Computed values

Q: What does DFT (r2SCAN) give for bismuth zinc oxyborate (Pba2, No. 32)?
A: The c66 is 48.5 GPa.

Q: What does r²SCAN+rVV10 give for zircon-type holmium vanadate?
A: The volume is 13.0 Å³/atom.
As measured, it has a volume of 13.30 Å³/atom (diffraction).

Q: What does DFT (LDA) give for WCl4 (C2/m)?
A: The enthalpy of formation is -1.11 eV/atom.
Experiment gives it a formation enthalpy of -443.5 kJ/mol, or -0.91931 eV/atom.

Task: estimate the rVV10 result for PtS (P42/mmc).
Answer: calculated Eg (direct) 0.29 eV
In experiments on it, the band gap is 0.64 eV (thermal gap).

Q: What does hybrid DFT (HSE06) give for Cs2SnI6 (Fm-3m)?
A: The calculated band gap is 1.17 eV.

Task: estimate the hybrid DFT (HSE06) result for tetragonal Nb5Ge3.
Answer: volume 16.4 Å³/atom

Q: What does DFT-PBE give for NaCl-type dysprosium monoarsenide?
A: The enthalpy of formation is -1.55 eV/atom.
In experiments on DyAs (Fm-3m), the formation enthalpy is -78.1 kcal/mol (NaCl structure).

Task: estimate the LC-ωPBE result for scheelite-type barium molybdate(VI) (I41/a, No. 88) (at the r2SCAN geometry).
Answer: calculated band gap 11.17 eV
As measured, it has an optical gap of 4.47 eV (scheelite, powder, ball-milled 30 min at 850 rpm, crystallite size 27 nm, UV-Vis absorption).

Task: estimate the vdW-DF3-opt2 result for K2Si2O5 (Cc).
Answer: lattice constant a 16.271 Å, lattice parameter b 11.267 Å, c 9.920 Å and angle β between lattice vectors a and c 115.84 °

Q: What does HSE06 with spin-orbit coupling give for spinel zinc cobaltite (at the r2SCAN+U geometry)?
A: The calculated Eg (direct) is 4.02 eV.
In the lab, ZnCo2O4 (Fd-3m) shows an optical gap of 2.26 eV (film, optical transmission).

Q: What does MS2 give for CoGa3 (P42/mnm, No. 136)?
A: The lattice constant a is 6.167 Å and the c is 6.367 Å.
Experiment gives it a = 6.26, c = 6.48 Å (CoGa3 type, tP16).

Task: estimate the PET-MAD (a learned potential that was trained on r²SCAN), at its own relaxed structure and not DFT's result for β-gallium sesquioxide (C2/m, No. 12).
Answer: volume 10.5 Å³/atom
Experiment gives it a volume of 10.44 Å³/atom (273 K, diffraction).